[HSE06 hybrid DFT] AgGaMgSSe₂ [P1, triclinic]: calculated VBM–CBM gap = 1.6 eV
[HSE06 hybrid DFT] MgPd₅ [P-62m, hexagonal], in the RuPd₅ lattice: calculated VBM–CBM gap = 0.0 eV
[SCAN0] HfSnS4 [P3m1], +1.5% uniaxial strain along [1-100]: calculated VBM–CBM gap = 2.9 eV
[GGA-PBEsol] CdHgSeTe [Pmm2, orthorhombic]: calculated VBM–CBM gap = 0.0 eV
[optB86b-vdW] Y3Sc2InN6 [P2/m]: calculated VBM–CBM gap = 0.5 eV
[HSE06 hybrid DFT] BaNiO2 [Cmcm], +2.4% shear strain between [001] and [010]: calculated VBM–CBM gap = 2.8 eV
[r2SCAN meta-GGA] BiCd₂P₃Si₂ [C2, monoclinic]: calculated VBM–CBM gap = 0.9 eV
[DD-RSH-CAM+SOC] LiNbO3-type ZnGeO3 [R3c]: calculated VBM–CBM gap = 5.2 eV
[M11] AuBO₂ [Cc, monoclinic]: calculated VBM–CBM gap = 7.7 eV
[HISS] In5PAs2Sb2 [C2/m], +4.5% shear strain between [001] and [010]: calculated VBM–CBM gap = 0.0 eV
[HSE06 hybrid DFT] ordered Mg₂Si₀.₅Sn₀.₅ [P4/mmm, tetragonal]: calculated VBM–CBM gap = 0.3 eV
[HSE06 hybrid DFT] Ca₂O₈Sn₃ [C2/m, monoclinic], P = 15 GPa: calculated VBM–CBM gap = 4.8 eV
[SCAN+rVV10] GaIr₂Mg [P4/mmm, tetragonal], (100) in-plane biaxial strain of -0.75%: calculated VBM–CBM gap = 0.0 eV
[HSE06 hybrid DFT] Ga₂InMn₂ [Cmmm, orthorhombic] (remark: not the ground state; doubtful: it relaxed to a cell whose proportions differ from the given one's by over 8%): calculated VBM–CBM gap = 0.0 eV
[HSEsol] AuPt₅ [P4/mmm, tetragonal]: calculated VBM–CBM gap = 0.0 eV
[HSE06 hybrid DFT] In3AlN3As [Cm], on the lattice of Ga3AlN3As: calculated VBM–CBM gap = 0.0 eV
[DD-r2SCANH] ordered Hf₀.₅Ti₀.₅O₂ [P2₁/m, monoclinic]: calculated VBM–CBM gap = 4.8 eV; vs experiment: Hf0.5Ti0.5O2 (orthorhombic, Pbcn): optical gap = 3.42 eV (film, annealed, indirect allowed transition, XPS Hf:Ti 0.38:0.62, optical absorption)
[HSE06 hybrid DFT] BeCu2SnTe4 [I-4], -2.4% uniaxial strain along [100]: calculated VBM–CBM gap = 0.8 eV
[HSE06+D3] Br₆Li₂Te [R-3, rhombohedral]: calculated VBM–CBM gap = 3.3 eV
[HSE06 hybrid DFT] GeHfO₃ [P2₁/m, monoclinic]: calculated VBM–CBM gap = 3.5 eV
[LC-ωPBE] delafossite AgAlO2 [R-3m]: calculated VBM–CBM gap = 8.3 eV; vs experiment: band gap = 3.2 eV (3-layer polytype, powder, diffuse reflectance)
[HSE06 hybrid DFT] BaFeP₂Rh [I-4m2, tetragonal], +1% [001] uniaxial strain: calculated VBM–CBM gap = 0.0 eV
[HSE03] tetragonal AsCu₃S₄, uniaxial strain ∥ [100]: +3%, transverse dimensions constant (remark: doubtful): calculated VBM–CBM gap = 0.9 eV; vs experiment: unstrained AsCu3S4 (I-42m): band gap = 1.2 eV
[GGA-PBEsol] Hf2Nb2Al3 [P6/mmm], on the lattice of Hf2Zr2Al3: calculated VBM–CBM gap = 0.0 eV
[MVS] CdMg₂O₃ [C2/c, monoclinic]: calculated VBM–CBM gap = 2.6 eV
[r2SCAN meta-GGA] AlAs₃Ga₃Sb [P3m1, trigonal]: calculated VBM–CBM gap = 0.0 eV
[revPBE0] GeP₄SnZn₂ [I-4, tetragonal]: calculated VBM–CBM gap = 2.6 eV
[HSE06 hybrid DFT] Cd₃GeN [Pm-3m, cubic], in the Mg₃GeN lattice: calculated VBM–CBM gap = 0.0 eV
[HSE06 hybrid DFT] vacancy-ordered double perovskite Br₆Cs₂Pt: calculated VBM–CBM gap = 2.4 eV; vs experiment: optical gap = 1.88 eV (powder)
[DD-RSH-CAM] Ge₂O₇ScY [C2, monoclinic]: calculated VBM–CBM gap = 7.9 eV
[r2SCAN meta-GGA] WVSiGe [Pmm2], on the lattice of WTiSiGe: calculated VBM–CBM gap = 0.0 eV
[r2SCAN0] ordered CaS₀.₅Se₀.₅ [P4/mmm, tetragonal], (001) in-plane biaxial strain of -0.75%: calculated VBM–CBM gap = 4.2 eV